DFT-PBE gives 3C-aluminum nitride (+1.6% biaxial strain in the (001) plane) a computed band gap of 3.12 eV. In experiments on unstrained AlN (zincblende, F-43m), the band gap is 5.34 eV.
DFT-PBE predicts that TiSSe [P63mc] has a density of states N(E) averaged over approximately EF ± 0.2 eV of 0.269 states/eV per atom.
DFT-PBE gives Hf₂ZrNbTe₈ [P3̄m1] a density of states N(E) averaged over approximately EF ± 0.4 eV of 0.412 states/eV per atom.
DFT-PBE predicts that rhombohedral Ba₂BiTaO₆ has a computed lowest direct band-gap energy E_dir of 2.619 eV. In the lab, Ba2BiTaO6 (R-3) shows a band gap of 3.2 eV (film, 40 nm, optical absorption).
DFT (LDA) predicts that β-Zr₂N₂S (+3% uniaxial strain along [1-100]) has a mean ε_trans of -0.971 %.
MACE-MPA-0+D3(BJ) (machine-learned potential) predicts that MoSeTe [P6₃mc] has a C44 of 13.02 GPa and a ν (Hill average) of 0.270.
DFT-PBEsol predicts that RbSn₂PCl₆ [P4/mmm] has an average volume per atom of 30.2 Å3/atom.
LAK predicts that Li₆S₂HI [C2] has a computed band gap of 3.81 eV.
DFT (LDA) predicts that Co2FeSi [Fm-3m] has a lattice parameter a of 5.489 angstrom, a D_calc of 8.104 g/cm3 and a mean NN distance of 2.377 angstrom. When Co2FeSi (Fm-3m) is measured, a = 5.64 Å (Heusler).
rVV10 gives 3R-molybdenum ditelluride an average volume per atom of 26.8 Å3/atom. Experiment gives MoTe2 (P63/mmc) a volume of 24.96 Å³/atom (diffraction).
PW91 gives YInN₂ [P3m1] a CBM effective mass of 0.18 m0.
DFT-PBE gives ScGaAl₂N₄ [P4/mmm] a CBM effective mass of 0.23 m0.
DFT-PBE predicts that GaAl₄Sb₅ [Cm] (-2.4% biaxial strain in the (100) plane) has a hole effective mass (harmonic mean over directions) of 0.147 m0, an energy relative to the unstrained structure of 11.25 meV/atom and an average in-plane stress (tensile positive) of -2.539 GPa.
MACE-MPA-0 (machine-learned potential) predicts that Hf3SnO8 [P2/m] has a formation energy of -3.23 eV/atom.
DFT-PBEsol gives MgCd2ZnS4 [Pm] (+2.4% biaxial strain in the (001) plane, other dimensions held) a mean NN distance of 2.445 angstrom, a minimum distance from Cd to its nearest neighbors of 2.526 angstrom and a distance from cadmium to the furthest atom in its first coordination sphere of 2.567 angstrom.
MACE-MPA-0 (machine-learned potential) predicts that AgCu₂Al [F4̄3m] has a lowest optical phonon frequency at Γ (imaginary shown as negative) of 118.4 cm⁻¹.
PBE+D3(BJ) gives Hg₃S₂Se [C2] (remark: without LO-TO splitting) a maximum zone-center phonon frequency (no LO-TO splitting) of 323 cm⁻¹.
DFT-PBE predicts that YScAlN3 [C2/m] has a CBM effective mass of 0.30 m0.
PET-MAD-S 1.6 (machine-learned potential) predicts that NbMoCSi [R3m] has a lowest optical phonon frequency at Γ (imaginary shown as negative) of 184.2 cm⁻¹.
DFT-PBEsol predicts that HgMnTe₂ [R3m] (remark: not the ground state; doubtful: the smearing may have much effect on the result) has a net magnetic moment μ of 1.25 μB/atom.
DFT-PBE gives HfZr₅N₆ [C2/m] (+1% biaxial strain in the (100) plane) a density of states N(E) averaged over approximately EF ± 0.4 eV of 0.305 states/eV per atom.
SevenNet-l3i5 (machine-learned potential) predicts that Cd₂HgF₆ [P3̄m1] has an average volume per atom of 14.2 Å3/atom.
PET-OMAD-S (machine-learned potential) predicts that tetragonal zirconium oxysulfide [P4/nmm] (-3% uniaxial strain along [110]) has an energy relative to the unstrained structure of 10.29 meV/atom and a uniaxial stress σ (positive in tension) of -8.530 GPa.
PET-MAD-S 1.6 (machine-learned potential) predicts that Au₂CuIn [P4/mmm] has a formation energy of -0.08 eV/atom.
GLLB-SC gives hexagonal lithium iodide a hole effective mass (harmonic mean over directions) of 0.999 m0.
DFT-PBE gives In2V2O3S3 [C2] (-0.8% biaxial strain in the (001) plane) a distance from oxygen to the furthest atom in its first coordination sphere of 2.143 angstrom and a perpendicular strain ε⊥ along the (001) normal of 0.678 %.
r²SCAN+rVV10 predicts that magnesium oxide [P4/mmm] has an average volume per atom of 15.3 Å3/atom. Experiment gives MgO (Fm-3m) a volume of 9.35 Å³/atom (300 K, diffraction).
PBE+D3(BJ) predicts that copper disulfide [Pa3̄] (started as Pbca) has a formation energy of -0.25 eV/atom.
DFT-PBEsol predicts that IrCu [R3̄m] has an average volume per atom of 13.0 Å3/atom.
r²SCAN+rVV10 gives Pd3Bi2AlI2 [I-4m2] a density of states N(E) averaged over approximately EF ± 0.2 eV of 0.343 states/eV per atom.
DFT-PBE predicts that CdZn₂O₃ [P3m1] has an average volume per atom of 13.8 Å3/atom.
DFT-PBEsol predicts that MnFeAs [P4/nmm] (+1% biaxial strain in the (001) plane) has a net magnetic moment μ of 0.00 μB/atom.